First-principles data

ordered Sn0.25Ge0.25Si0.5O2 [No. 71], at p = 3 GPa by DFT-PBEsol -> computed E_gap 2.6 eV
YH2 (yttrium dihydride) [No. 225], cell parameters taken from LaH2 by DFT (LDA) -> computed E_gap 0.0 eV
ordered Mg0.75Zn0.25O [No. 166] by LAK -> computed E_gap 4.3 eV
ordered Hf0.5Ti0.5O2 [No. 7], -2.4% (001) biaxial strain, out-of-plane dimension fixed by DFT-PBE -> computed E_gap 3.1 eV [experimental value: Hf0.5Ti0.5O2 (orthorhombic, Pbcn): optical gap 3.42 eV (nanostructure, nanocrystalline sputtered film, allowed indirect transition, optical transmission)]
WMo2S4Se2 [Cm], +1.5% uniaxial strain along [010] by PBE+D3(BJ) -> computed E_gap 0.8 eV
KNaPt4Se3S3 [Cm], -1.6% biaxial strain in the (001) plane by HSE06@PBE -> computed E_gap 1.8 eV
ordered Ga0.75Al0.25N [No. 6], biaxial ε∥ = -1.5%, (001) plane by DFT-PBEsol -> computed E_gap 2.5 eV [experimental value: Ga0.75Al0.25N (alloy): optical gap 4.2 eV (film, nanostructure, 10 K, approximate absorption edge, waveguide layer in GaN quantum dot heterostructure, photoluminescence excitation)]
ordered In0.75Ga0.25P [No. 115], biaxial ε∥ = -1.6%, (001) plane by PBE+D3(BJ)+SOC -> computed E_gap 0.7 eV [experimental value: In0.75Ga0.25P (P63mc): band gap 1.6 eV (nanostructure, 10 K, photoluminescence assigned to band-to-band emission)]
Mn3O4 [Fd-3m], at 8 GPa by DFT-PBEsol -> computed E_gap 0.0 eV
tungsten titanium carbide (WTi4C5) [No. 166], biaxial ε∥ = +1%, (10-10) plane by DFT-PBE -> computed E_gap 0.0 eV
WSSe [No. 8] by GW (G0W0@PBE) -> computed E_gap 1.2 eV [experimental value: WSSe (P3m1): optical gap 1.9 eV (film, 1 layer, 0 K, photoluminescence)]
cadmium indium aluminum selenide (CdInAlSe4), 2D form, cell parameters taken from CdInAlS4 by PBE+D3(BJ) -> computed E_gap 0.5 eV
Cu2ZnSnS4 (CZTS) [No. 82], biaxial ε∥ = -1%, (001) plane by PBE+D3(BJ) -> computed E_gap 0.3 eV
NiBr2 [R-3m] by DFT-HSE06 -> computed E_gap 3.1 eV [experimental value: band gap 3.5 eV (single crystal, 100 K, photoconductivity)]
gamma-copper iodide [No. 216] by B3LYP -> computed E_gap 3.1 eV [experimental value: band gap 3.12 eV (γ, zincblende, 0 K, direct)]
ordered Mg0.5Zn0.5Te [No. 160] by HSE06+D3(BJ)-ATM+SOC -> computed E_gap 2.0 eV
AlNbO4 (aluminum niobate) [No. 115] by GW (G0W0@PBE) -> computed E_gap 3.5 eV
ordered InGa0.5Al0.5S3 [No. 146], R3 chemical order, 50% hetero-pairs by DFT (LDA) -> computed E_gap 0.7 eV
HfSn3O8 [P2/m] by PBE0@PBE -> computed E_gap 4.1 eV
ordered W0.5Mo0.5S1.5Se0.5 [No. 6] by PBE+D3(BJ) -> computed E_gap 0.8 eV
HfZr3O8 [Pmm2] by r²SCAN+D3(BJ) -> computed E_gap 4.7 eV
ordered Al0.5Sc0.25In0.25N [No. 10], +2.4% strain along [001], no Poisson relaxation by GW (G0W0@PBEsol) -> computed E_gap 2.7 eV
intermetallic SrTiPt2Ga2 [No. 44], at p = 1 GPa by DFT-PBE -> computed E_gap 0.0 eV
MgS (magnesium sulfide) [No. 186] by HSE06@PBE -> computed E_gap 4.4 eV